Simulation summary

According to DFT-PBEsol, Ca2PtAu (Amm2, No. 38) (uniaxial strain ε = +2.4% along [100]) has an average DOS within approximately ±0.2 eV of the Fermi level of 0.355 states/eV per atom, an average Fermi velocity of 6.773 10⁵ m/s and a uniaxial stress (tension positive) of 1.449 GPa.
According to N12, In2Al5As4Sb3 (R3m) (remark: doubtful: it includes the strain energy of another functional's geometry) has a ΔHf of -0.12 eV per atom.
According to r2SCAN+SOC, Zr6FeCd5 (Immm) (at 6 GPa) has a cell volume per atom of 19.6 A^3/atom.
At the DFT-PBEsol level, FeCoPd6 (P4/mmm) (-0.75% biaxial strain in the (001) plane) shows an a-axis length of 3.781 Å, a c of 7.705 Å, a ρ_calc of 11.36 g/cm³, a mean nearest-neighbour distance of 2.673 Å, a minimum first-shell coordination distance d_min of Co of 2.673 Å and a first-shell Co bond distance (max.) of 2.696 Å.
At the DFT-PBEsol level, MgCdTe2 (R3m, No. 160) shows a theoretical Eg (direct) of 1.276 eV.
At the ωB97X level, NaAg2AlCl6 (R3) (+2.4% biaxial strain in the (10-10) plane) shows a theoretical electronic band gap of 9.17 eV.
According to AM05, 2H delafossite copper(I) aluminate (ε_biax = +1.5% in the (10-10) plane) has an E(ε) − E(0) of 6.286 meV atom⁻¹ and a mean in-plane normal stress in the tension-positive convention of 6.524 GPa.
At the DFT-PBEsol level, Mg2SiSe4 (P-3m1, No. 164) shows a direction-averaged hole mass mh (harmonic mean) of 1.671 m0, a Hill shear modulus of 21.19 GPa, a Young's modulus E in the Hill approximation of 55.14 GPa, an elastic modulus C11 of 65.10 GPa and an elastic modulus C12 of 34.83 GPa.
At the MACE-MPA-0 (machine-learned potential) level, ScMn2Ga4 (I4/mmm, No. 139) shows a Hill shear modulus of 56.21 GPa, a Young's modulus E in the Hill approximation of 136.6 GPa, an elastic modulus C11 of 162.8 GPa, an elastic modulus C12 of 77.15 GPa, an elastic modulus C13 of 22.94 GPa and an elastic modulus C33 of 155.0 GPa.
At the DFT-PBEsol level, TaNbPd (P4/nmm, No. 129) (under biaxial strain of -4.5% in the (001) plane, other dimensions fixed) shows a theoretical electronic band gap of 0.00 eV.
According to vdW-DF-cx, copper germanium selenide (Fdd2, No. 43) (P = 6 GPa) has an average DOS within approximately ±0.4 eV of the Fermi level of 0.116 states/eV per atom.
At the DFT-r2SCAN level, magnesium metagermanate (P21/m, No. 11) (uniaxial strain ε = +3% along [010]) shows a theoretical Eg (direct) of 3.838 eV. When unstrained MgGeO3 (Pbca) is measured, the optical gap is 5.68 eV (polycrystal, 295 K, diffuse reflectance).
According to SG4, ZrTi3Si3Ge (Pm) has a cell volume per atom of 15.5 A^3/atom.
At the DFT-r2SCAN level, V4Mo3 (R-3m) shows an average DOS within approximately ±0.2 eV of the Fermi level of 0.890 states/eV per atom.
According to r2SCAN+SOC, strontium dioxide (I4/mmm, No. 139) (uniaxial strain ε = +2% along [100]) has a theoretical electronic band gap of 3.39 eV.
At the DFT (LDA) level, RbCdCl2Br (P4/mmm, No. 123) (uniaxial strain ε = +1% along [001]) shows a direction-averaged hole mass mh (harmonic mean) of 0.545 m0.
At the DFT-HSE06 level, ScZr2Cu3Al3 (Amm2, No. 38) shows a ΔHf of -0.47 eV per atom.
According to DFT-PBEsol, Ru4AgGa5 (P4/mmm) has an average DOS within approximately ±0.2 eV of the Fermi level of 0.607 states/eV per atom, a Hill shear modulus of 63.48 GPa, a Young's modulus E in the Hill approximation of 170.9 GPa, an elastic modulus C11 of 267.6 GPa, an elastic modulus C12 of 146.1 GPa and an elastic modulus C13 of 156.5 GPa.
According to DFT-r2SCAN, MgScRhPt (F-43m, No. 216) has a B0 of 143 GPa.
At the rVV10 level, Ga7AlS8 (P3m1, No. 156) (ε_biax = +1% in the (0001) plane) shows a me* of 0.18 m0.
According to DFT-PBEsol, MgLaCo2Sb2 (P-3m1, No. 164) has a theoretical electronic band gap of 0.00 eV.
According to optPBE-vdW, Au2RuBr6 (R-3) has a ΔHf of -0.36 eV per atom.
According to HSE06+D3, SiH3F (P21/c) (+1.5% shear strain between [001] and [010]) has a me* of 0.98 m0.
According to r2SCAN+rVV10, Mn3AlB4 (Pmmm, No. 47) (ε_biax = +1% in the (001) plane) (remark: doubtful) has a cell volume per atom of 9.0 A^3/atom.
According to TM, Rb2FeBr5 (I4mm, No. 107) (remark: not the ground state; doubtful: it includes the strain energy of another functional's geometry) has a ΔHf of -1.32 eV per atom.
At the DFT-PBEsol level, MgCdHg2S4 (Pmm2) shows a S-wave velocity of the polycrystalline material of 1.716 km s⁻¹ and a θD from the mean sound velocity of 198.3 K.
At the EAM (force field) level, Ti4CuAl (P4/mmm) (+1.5% biaxial strain in the (110) plane) shows a cell volume per atom of 17.0 A^3/atom.
At the r2SCAN+D3(BJ) level, C5H8O3S2 (P21/c, No. 14) (P = 2 GPa) (remark: doubtful: two programs disagree under rVV10) shows a direction-averaged hole mass mh (harmonic mean) of 3.513 m0.
At the DFT-r2SCAN level, Ti4AlN3 (P63/mmc) (+3.6% shear strain between [1-100] and [11-20]) shows a mean nearest-neighbour distance of 2.164 Å, a minimum first-shell coordination distance d_min of Al of 2.822 Å and a first-shell Al bond distance (max.) of 3.028 Å.
According to PET-OMAD-S (machine-learned potential), MgPb4SSe4 (I4/m, No. 87) (ε_biax = -1% in the (001) plane) has a cell volume per atom of 25.9 A^3/atom.
According to MN15, ZnCd2HgS4 (I-42m, No. 121) has a theoretical Eg (direct) of 3.103 eV and a median optical transition energy of 8.112 eV.
At the HSE06+D3 level, C6H8N10O10 (P-1, No. 2) (ε_biax = +0.5% in the (001) plane) shows a theoretical electronic band gap of 3.57 eV.